DFT results

LiZrRhPb (F-43m) by PET-OMat-S (machine-learned potential) => softest optical mode frequency at q = 0 (negative if unstable) 141.6 cm⁻¹
Mn2Ge (P63/mmc), spins alternating (11-20) planes by DFT-LDA (remark: doubtful: it includes the strain energy of another functional's geometry) => energy referenced to the solution from a ferromagnetic initial guess 11.37 meV per Mn atom
Au₂GaTe₃ (Cc) by N12 => DOS within ~0.4 eV of EF 0.403 states/eV per atom
beta-TaNO (P21/c), at 15 GPa by hybrid DFT (HSE06) => calculated minimum direct band gap 3.323 eV [experiment: TaNO (P21/c) at ambient pressure: smallest direct gap 2.67 eV (powder, optical)]
3R-NbS2 (R3m), at 2 GPa by vdW-DF-cx => cell volume per atom 18.2 Å3/atom
BaCaMn4P4 (Pm) by hybrid DFT (HSE06) => calculated E_gap 0.00 eV
C₆H₂₃N₃NiO₇S (P-1) by vdW-DF-cx => net magnetization 0.05 μB per atom
Pu₂O₂S (plutonium(III) oxysulfide) (P-3m1) by MACE-MPA-0 (machine-learned potential) => softest optical mode frequency at q = 0 (negative if unstable) 71.98 cm⁻¹
GeCl3 (R-3) by LDA (VWN) => calculated minimum direct band gap 3.369 eV
Os4Pt5 (I4/mmm) by DFT (r2SCAN) => lattice parameter along the a axis 8.293 Å, c lattice constant 3.859 Å, density ρ 21.73 g/cm^3, average nearest-neighbor distance ⟨dNN⟩ 2.631 Å
Cs2PbF2I4 (I4/mmm) by hybrid DFT (HSE06) => E_f -1.44 eV/atom
AgCu₄CoSn₂ (Pmm2), under biaxial strain of +1% in the (010) plane by optPBE-vdW (remark: doubtful) => net magnetization 0.11 μB per atom
TiMn₄In (F-43m) by DFT (r2SCAN) (remark: doubtful) => E_f -0.01 eV/atom
V₂WN₃ (P3), +2% biaxial strain in (0001), no Poisson relaxation by DFT (r2SCAN) => average nearest-neighbor distance ⟨dNN⟩ 1.997 Å, shortest V–neighbor distance in the first coordination shell 1.934 Å, maximum first-shell V–neighbour separation r_max 2.099 Å
TiTaNbCo (F-43m) by rSCAN (remark: doubtful) => avg. Fermi velocity vF 2.578 10⁵ m/s
ordered Zn₀.₂Cd₀.₂Hg₀.₆S₀.₄Te₀.₆ (Pm), under biaxial strain of -0.5% in the (001) plane by DFT (r2SCAN) => cell volume per atom 29.8 Å3/atom
SnO₂ (stannic oxide) (C2/m) by DFT (r2SCAN) => cell volume per atom 12.8 Å3/atom [experiment: SnO2 (P42/mnm): volume 11.91 Å³/atom (diffraction)]
Sn₃Cd₃SSe₅ (P3m1) by SCAN => calculated E_gap 0.63 eV
Hf₄Zn₂Sn₅ (P2/m) by r2SCAN-L => DOS within ~0.4 eV of EF 0.555 states/eV per atom
V₂CrRuN₄ (P3m1), uniaxial strain ε = -2.4% along [1-100] by PET-OMAD-S (machine-learned potential) => cell volume per atom 8.4 Å3/atom
Ga₅N₂PAs₂ (R3m) by hybrid DFT (HSE06) => calculated E_gap 0.00 eV
NaCd₂InS₄ (Cm) by DFT (PBEsol) (remark: doubtful) => directional harmonic mean hole mass ⟨1/mh*⟩⁻¹ 0.646 m₀
VTe3 (Cmcm), at 2 GPa by SG4 => DOS within ~0.2 eV of EF 0.509 states/eV per atom
Au₂GeSe₃ (Cm) by DFT (r2SCAN) => DOS within ~0.4 eV of EF 0.274 states/eV per atom